Computed values

| Crystal | Space group | Theory | Remark | Calculated energy gap [eV] | experiment |
|---|---|---|---|---|---|
| Rb2USnSe4 | P2/m | HSE06 | - | 1.64 | - |
| CuPt-ordered InSb0.5As0.5 | R3m | HSE06 | - | 0.00 | InSb0.5As0.5 (alloy, zinc blende, F-43m): band gap 0.11 eV (film, 5 K, magneto-infrared transmission) |
| Na3Sc3HfO8 | R-3m | r2SCAN | - | 4.56 | - |
| C28H22N2O18Sm2 | P-1 | r²SCAN+rVV10 | 4f levels left out | 3.31 | - |
| CdIn2Br4 | Pbam | r²SCAN+rVV10 | - | 2.08 | - |
| NdAsS | Pnma | HSE06 | 4f levels left out | 0.00 | - |
| Sc4Se2S | Cmmm | HSE06 | - | 0.00 | - |
| BiInGeO5 | C2/c | HSE06 | - | 4.02 | - |
| Tl2Ce2USe6 | C2/m | HSE06 | - | 2.12 | - |
| Tb2HfS5 | Pnma | HSE06 | 4f levels left out | 1.96 | - |
| Au2Sb2Te | Cmc2_1 | HSE06 | - | 0.00 | - |
| Hf2Pt2AlSb | I-42d | r2SCAN | - | 1.15 | - |